Simulation summary

zinc cadmium selenide Zn₃CdSe₄ (#215) by DFT (PBE) → lattice constant a 5.856 Å
WSeTe (#186), ultrathin sheet, 1 layer by HSE03 (remark: doubtful: the step to a band edge, which was taken from another method's bands, may not hold here) → calculated smallest direct gap 1.664 eV
bcc tungsten by DFT (PBEsol) → volume 16 Å³ per atom [lab value: volume = 15.85 Å³/atom (diffraction)]
LuNi₂B₂C (lutetium nickel borocarbide) (#139), (1 0 0) slab, 6.9 Å film by DFT-LDA (remark: doubtful: it includes the strain energy of another functional's geometry) → surface energy 2.7 J/m²
hafnium titanium molybdenum nitride HfTiMoN₃ (#6) by MACE-MPA-0 (machine-learned potential) → elastic Debye temperature 495.2 K
Hf₂TiCN₂ (#164), neutral Va_Ti center, 24-atom cell by rSCAN → density of states within about 0.4 eV of the Fermi level 0.191 states/eV per atom
molybdenum chromium carbide MoCrC₂ (#164) by DFT (PBEsol) → elastic constant C13 224.4 GPa, elastic constant C33 805.4 GPa, elastic constant C44 313.1 GPa, Poisson's ratio (Hill average) 0.224, longitudinal speed of sound in a polycrystal 9.409 km/s, transverse speed of sound in a polycrystal 5.614 km/s
InGa2As3 (I-4m2), (100) surface, 6.2 Å film by DFT (PBE) → ionization potential 4.9 eV